Computed values

TiZrLi4N4 (Pmm2, no. 25) was studied in hybrid DFT (HSE06), where its formation energy equals -1.13 eV/atom. Within DFT (r2SCAN), ScFe2Ga (I4/mmm) is found to have a largest atomic moment of 2.75 μB, a magnetisation of 0.00 T, a size of the spin polarisation at Fermi level of 0.0 % and a lead of parallel spins over the best other order of -64 meV per magnetic atom. YKCs2Br6 (P42/m, no. 84) was studied in r²SCAN+rVV10, where its energy above competing phases equals 4 meV/atom. mercury(II) fluoride (HgF2) (Fm-3m, no. 225) was studied in PBE0, where its band gap by PBE0 equals 3.63 eV. ZrTl4O4 (Pnnm, no. 58) (no spin) was studied in r²SCAN+rVV10, where its formation energy equals -1.68 eV/atom. CeFe8Ni4 (C2/m) was studied in DFT (r2SCAN), where its largest atomic moment equals 2.96 μB, its magnetisation equals 1.63 T and its size of the spin polarisation at Fermi level equals 44 %. Within DFT (r2SCAN), Zr5Ge3C (P63/mcm, no. 193) is found to have a density of 7.11 g/cm³, an energy above competing phases of -13 meV/atom, a cohesive energy of 6.26 eV/atom and a states at Fermi level of 0.58 per eV per atom. PaLaS4 (R-3m, no. 166) was studied in hybrid DFT (HSE06), where its calculated least direct gap equals 2.78 eV. NbSiSb (P4/nmm, no. 129) was studied in DFT (r2SCAN), where its Young's modulus equals 256 GPa. Y3In (P63/mmc) was studied in DFT (r2SCAN), where its density equals 5.43 g/cm³, its energy above competing phases equals 20 meV/atom, its cohesive energy equals 4.04 eV/atom and its states at Fermi level equals 0.76 per eV per atom. TiLaF7 (Pmmn, no. 59) was studied in r²SCAN+rVV10, where its net magnetic moment equals 0.00 μB/atom. CdMo6S8 (P-1) was studied in DFT (r2SCAN), where its volume equals 19.9 Å³/atom. Al2CoCs2O5 (R-3m, no. 166) was studied in r²SCAN+U, where its formation energy equals -2.36 eV/atom. Within r²SCAN+rVV10, KTiS2 (R-3m) is found to have a volume of 20.7 Å³/atom. Within DFT (r2SCAN), MoNaK2F6 (Fm-3m, no. 225) is found to have a spin polarisation of a current along its best direction of 0.0 %, a largest altermagnetic splitting of 0.00 eV and a mean altermagnetic splitting of 0.000 eV. aluminium phosphide (AlP) (I-43d, no. 220) was studied in DFT (r2SCAN), where its volume equals 19.8 Å³/atom. orpiment (diarsenic trisulfide) (P21/c, no. 14) was studied in r²SCAN+rVV10, where its volume equals 23.6 Å³/atom. Experiment gives it a volume of 23.38 Å³/atom (diffraction). Within r²SCAN+U, rubidium uranate (Rb2UO4) (I4/mmm, no. 139) is found to have a density of 5.91 g/cm³ and an energy above competing phases of -94 meV/atom. SnTlF3 (Cm, no. 8) was studied in DFT (PBEsol), where its formation energy equals -2.03 eV/atom. Fe5ZrHf2 (R-3m, no. 166) was studied in DFT (r2SCAN), where its formation energy equals -0.18 eV/atom. Within r²SCAN+rVV10, GdSiTe3 (C2/m, no. 12) is found to have a volume of 34.2 Å³/atom. LiZn4N3 (Imm2) was studied in DFT (r2SCAN), where its volume equals 11.0 Å³/atom. Within DFT (r2SCAN), CoCdS2 (P3m1, no. 156) is found to have a magnetisation with spins free to turn of 0.00 T and a net moment per magnetic atom with spins free to turn of 0.00 μB. Cd2CsSe3 (P21, no. 4) was studied in r²SCAN+rVV10, where its volume equals 32.3 Å³/atom. AuHgF4 (P-1, no. 2) was studied in DFT (r2SCAN), where its volume equals 17.4 Å³/atom. Li5Zn6Sc3S13 (P3m1) was studied in DFT (r2SCAN), where its formation energy equals -1.48 eV/atom. half-Heusler PdScSb (F-43m, no. 216) was studied in r²SCAN+rVV10, where its volume equals 21.0 Å³/atom. Within DFT (r2SCAN), PtZrH (Cmcm, no. 63) is found to have a density of 12.15 g/cm³, an energy above competing phases of 113 meV/atom, a cohesive energy of 5.37 eV/atom and a states at Fermi level of 0.39 per eV per atom. Within DFT (PBEsol), ThCr3Cs2O12 (R3, no. 146) is found to have a volume of 17.0 Å³/atom. Rb2CsBr3 (P-3m1, no. 164) was studied in DFT (r2SCAN), where its density equals 3.43 g/cm³, its energy above competing phases equals 5 meV/atom and its cohesive energy equals 3.02 eV/atom. SnBiAgSe3 (C2/m, no. 12) was studied in DFT (r2SCAN), where its formation energy equals -0.34 eV/atom. Within r²SCAN+rVV10, Mo3Sn2O8 (P3m1, no. 156) is found to have a formation energy of -1.82 eV/atom.